Formula & Symmetry & Case & experiment & Functional & Remark & Cell volume per atom [A^3/atom] \\
\hline
ε-Fe2N-type W$_2$C & - & - & - & MACE-MPA-0 (machine-learned potential) & - & 12.7 \\
InAg$_2$Ni$_2$Pd & P3m1 & - & - & SevenNet-l3i5 (machine-learned potential) & - & 15.7 \\
K2Zr2O5 & C2/m & - & K2Zr2O5 (Pnna): volume = 15.36 Å³/atom (diffraction) & PBEsol & - & 18.0 \\
N & C2221 & at 2 GPa & - & LDA & - & 14.4 \\
orthorhombic SiS$_2$ & - & +1% [001] uniaxial strain & unstrained SiS2 (Ibam): volume = 24.96 Å³/atom (diffraction) & rev-vdW-DF2 & doubtful: it relaxed to a cell whose proportions differ from the given one's by over 8% & 24.3 \\
W$_5$Mn & Cmmm & nonmagnetic calculation & - & PBEsol & - & 14.9 \\
chalcopyrite AlCuTe$_2$ & - & - & - & HSE06 & - & 27.7 \\
SnNb$_3$S$_5$Se$_3$ & P3m1 & 1 GPa & - & r²SCAN+rVV10 & - & 21.0 \\
Al$_3$B$_4$Sb$_5$As$_2$ & Imm2 & - & - & PET-OMAD-S (machine-learned potential) & - & 20.7 \\
hexagonal WO3 & P6/mmm & +1% biaxial strain in the (11-20) plane & unstrained WO3 (P6/mmm): volume = 14.99 Å³/atom (diffraction) & LDA & - & 15.0 \\
cubic perovskite CdTlF$_3$ & - & - & - & HSE06 & doubtful: two programs disagree under PBEsol & 17.7 \\
Rb2SrCaAsP & Pm & +1.5% uniaxial strain along [100] & - & SevenNet-0+D3(BJ) (machine-learned potential) & - & 34.7 \\